| crystal | symmetry | case | functional | result | experimental value |
|---|---|---|---|---|---|
| InCuAg2 | P4/mmm | - | DFT-LDA | mean density of states in a window of roughly ±0.2 eV centred on E_F 0.296 states/eV per atom | - |
| BaHSeI | P63mc | on the lattice of BaHSI | LAK | computed E_gap 3.6 eV | - |
| Cu3Au-type Ir3Hf | - | - | PET-OMat-S (machine-learned potential) | incompressibility 271 GPa | bulk modulus 297.9 GPa (sound velocity) |
| Al3Rh | P63/mmc | - | DFT (r2SCAN) | elastic stiffness coefficient c33 324.2 GPa; elastic stiffness coefficient c44 58.29 GPa; ν (Hill average) 0.300; speed of sound (longitudinal, polycrystalline) 6.910 km/s; polycrystalline shear wave velocity 3.692 km/s; θ_D^el 496.1 K | - |
| SnPb3SeTe3 | R3m | - | DFT-LDA | computed minimum direct band gap 0.241 eV | - |
| Ta2TiHfSi8 | P2 | +4.5% shear, axes [001] and [010] | DFT (r2SCAN) | computed E_gap 0.0 eV | - |
| MgNa4Si2Se6 | C2 | - | B1WC | computed E_gap 3.8 eV | band gap 2.85 eV (UV-vis-NIR diffuse reflectance) |
| SnFe5 | P-3m1 | ε_biax = -3% in the (0001) plane | v2-sregTM | magnetization M 1.9 μB per atom | - |